Calculated properties

Calculations on ZnTa2O6 [P42/mnm] with HSE yield a calculated minimum direct energy gap of 4.54 eV. When ZnTa2O6 (Pbcn) is measured, the band gap is 4.36 eV.
Calculations on Tl3CuBr6 [P21/c] with HSE yield a calculated minimum direct energy gap of 0.42 eV.
Calculations on cubic Cs₂HgTe [Fm-3m, No. 225] with HSE yield a calculated minimum direct energy gap of 2.69 eV.
With HSE, we obtain for monoclinic Zn₃SeS₂ [Cc, No. 9] a calculated minimum direct energy gap of 2.99 eV.
With HSE, we obtain for MgCdTeS [R3m] a calculated minimum direct energy gap of 1.61 eV and a calculated band gap including spin-orbit coupling of 1.30 eV.
With HSE, we obtain for Sr2GaTaO6 [I4/m] a calculated minimum direct energy gap of 5.70 eV.
With HSE, we obtain for orthorhombic Al₂HfO₅ [Cmcm, No. 63] a calculated minimum direct energy gap of 6.82 eV.
With HSE, we obtain for monoclinic KSbS₂ [C2/c, No. 15] a calculated minimum direct energy gap of 2.25 eV and a calculated band gap including spin-orbit coupling of 2.13 eV. Measurements on it find a band gap of 1.67 eV (polycrystal, 300 K, database entry flagged as not calculated).
Calculations on orthorhombic Ag₂TeSe₂ [Cmc2₁, No. 36] with HSE yield a calculated minimum direct energy gap of 0.46 eV.
With HSE, we obtain for orthorhombic Mg₆Ge₂Si [Immm, No. 71] a calculated minimum direct energy gap of 0.78 eV.
Calculations on orthorhombic SrBi₄Ti₄O₁₅ with HSE yield a calculated minimum direct energy gap of 4.15 eV and a calculated band gap including spin-orbit coupling of 3.69 eV.
Calculations on cubic K₂S [Fm-3m, No. 225] with r²SCAN yield a calculated minimum direct energy gap of 2.97 eV.
Calculations on Zr3N4 [Pnma] with HSE yield a calculated minimum direct energy gap of 1.98 eV and a calculated band gap including spin-orbit coupling of 1.98 eV. Experimentally, Zr3N4 (Pnma) has a band gap of 1.8 eV (optical absorption). Experimentally, Zr3N4 (cubic (c-Zr3N4), I-43d) has a band gap of 1.6 eV.
With r2SCANh, we obtain for KTbO2 [R-3m] (remark: 4f levels left out) a calculated minimum direct energy gap of 5.49 eV and a calculated band gap including spin-orbit coupling of 5.21 eV.
Calculations on BZT (Ba₃ZnTa₂O₉) with HSE yield a calculated minimum direct energy gap of 5.17 eV.
Calculations on monoclinic BiO₂ [C2/c, No. 15] with HSE yield a calculated minimum direct energy gap of 2.42 eV. In the lab, BiO2 (C2/c) shows an optical gap of 2.0 eV (monoclinic, powder, UV-Vis diffuse reflectance).
With HSE, we obtain for Ca3Ti2O7 [Cmc21] a calculated minimum direct energy gap of 4.16 eV, a theoretical density of 3.83 g cm⁻³ and a ΔE vs. competing phases of 25 meV atom⁻¹. When it is measured, the band gap is 3.94 eV (single crystal, 300 K, optical absorption) and the density is 3.75 g/cm³ (annealed at 1200 C).
With HSE, we obtain for triclinic Zn₃In₂O₆ [P1, No. 1] a calculated minimum direct energy gap of 2.46 eV, a calculated band gap including spin-orbit coupling of 2.44 eV, a theoretical density of 6.23 g cm⁻³ and a ΔE vs. competing phases of 37 meV atom⁻¹. In the lab, Zn3In2O6 (lamellar, wurtzite-type ZnO slabs interspersed with InO3 lamella, R-3m) shows a band gap of 2.6 eV.
With HSE, we obtain for Cu2BeGeS4 [I-42m] a calculated minimum direct energy gap of 1.73 eV, a theoretical density of 4.03 g cm⁻³ and a ΔE vs. competing phases of 18 meV atom⁻¹.
With HSE, we obtain for monoclinic ZrSi₂O₆ [C2/c, No. 15] a calculated minimum direct energy gap of 6.01 eV, a theoretical density of 3.37 g cm⁻³ and a ΔE vs. competing phases of 70 meV atom⁻¹.
Calculations on triclinic ordered Sr₀.₅Ca₀.₅AlSiN₃ [P1, No. 1] with r²SCAN yield a calculated minimum direct energy gap of 3.77 eV.
Calculations on trigonal BaCa₂MgSi₂O₈ [P-3, No. 147] with HSE yield a calculated minimum direct energy gap of 7.05 eV, a calculated band gap including spin-orbit coupling of 6.93 eV, a theoretical density of 4.07 g cm⁻³ and a ΔE vs. competing phases of 12 meV atom⁻¹.
Calculations on ZrSiO4 [I41/amd] with HSE yield a calculated minimum direct energy gap of 6.77 eV, a calculated band gap including spin-orbit coupling of 6.49 eV and a theoretical density of 4.66 g cm⁻³. Experimentally, it has a band gap of 6.5 eV (body-centred tetragonal, approximate experimental value) and a density of 4.7 g/cm³ (zircon, mineral).
Calculations on monoclinic Ga₂AlTe₃ [C2/m, No. 12] with HSE yield a calculated minimum direct energy gap of 2.06 eV.
With r2SCANh, we obtain for trigonal Ca₄Bi₂O₉ [P-3c1, No. 165] a calculated minimum direct energy gap of 3.10 eV, a calculated band gap including spin-orbit coupling of 3.06 eV, a theoretical density of 5.58 g cm⁻³ and a ΔE vs. competing phases of 7 meV atom⁻¹.
Calculations on monoclinic Zn₂HfO₄ [C2/m, No. 12] with HSE yield a calculated minimum direct energy gap of 4.55 eV, a theoretical density of 6.86 g cm⁻³ and a ΔE vs. competing phases of 56 meV atom⁻¹.
Calculations on thortveitite-type Cd₂As₂O₇ with HSE yield a calculated minimum direct energy gap of 4.20 eV, a theoretical density of 5.30 g cm⁻³ and a ΔE vs. competing phases of -5 meV atom⁻¹.
Calculations on orthorhombic AgAlSeS [I2₁2₁2₁, No. 24] with HSE06+D3 yield a calculated minimum direct energy gap of 2.85 eV, a theoretical density of 4.64 g cm⁻³ and a ΔE vs. competing phases of 8 meV atom⁻¹.
Calculations on monoclinic GeNb₂O₆ [C2/c, No. 15] with HSE yield a calculated minimum direct energy gap of 2.80 eV.
Calculations on tetragonal ordered CdTe₀.₅Se₀.₂₅S₀.₂₅ [I-4, No. 82] with r2SCAN+rVV10 yield a calculated minimum direct energy gap of 1.10 eV.
Calculations on tetragonal ZnBeO₂ [I-42d, No. 122] with HSE yield a calculated minimum direct energy gap of 4.55 eV.
With HSE, we obtain for orthorhombic Bi₃GaO₆ [Cmc2₁, No. 36] a calculated minimum direct energy gap of 4.04 eV, a calculated band gap including spin-orbit coupling of 3.14 eV, a theoretical density of 8.34 g cm⁻³ and a ΔE vs. competing phases of 64 meV atom⁻¹.